PET-OMAD-S (machine-learned potential) gives Zr₄Co₇Ge₆ (Im3̄m, No. 229) an average volume per atom of 13.9 Å3/atom.
DFT (PBEsol) predicts that Zn₄ZrP₂As₂ (P4/mmm, No. 123) has an average volume per atom of 19.2 Å3/atom.
MACE-MPA-0 (machine-learned potential) predicts that CdZnSnO₄ (Imma, No. 74) has an average volume per atom of 13.2 Å3/atom.
DFT (PBE) predicts that HfSnTe₂Se₂ (C2, No. 5) (-0.75% [100] uniaxial strain) has an average volume per atom of 38.1 Å3/atom.
DFT (PBE) predicts that PtPdSi₂ (Pmn2₁, No. 31) (biaxially strained by -2% in the (001) plane) has an average volume per atom of 14.9 Å3/atom.
PBE+U predicts that Sr₃IrCrO₆ (R3̄c, No. 167) has an average volume per atom of 13.8 Å3/atom.
DFT (PBE) predicts that PbSnSTe (C2/m, No. 12) (-1% [010] uniaxial strain) has an average volume per atom of 29.7 Å3/atom.
Buckingham (force field) gives TiO2(B) (C2/m) (+1.2% biaxial strain in the (010) plane) an average volume per atom of 12.1 Å3/atom. Measurements on unstrained TiO2 (P42/mnm) find a volume of 10.39 Å³/atom (300 K, diffraction).
MACE-MPA-0 (machine-learned potential) predicts that La₂CoP₂Se (P6̄m2, No. 187) has an average volume per atom of 31.6 Å3/atom.
DFT-LDA predicts that Ga₃As₂Sb (P3m1, No. 156) has an average volume per atom of 24.1 Å3/atom.
PET-OMat-S (machine-learned potential) gives TaMnSi (P6̄2m, No. 189) an average volume per atom of 13.8 Å3/atom.
r2SCAN+rVV10 gives Pb₂SiGe₃ (P3m1, No. 156) an average volume per atom of 27.9 Å3/atom.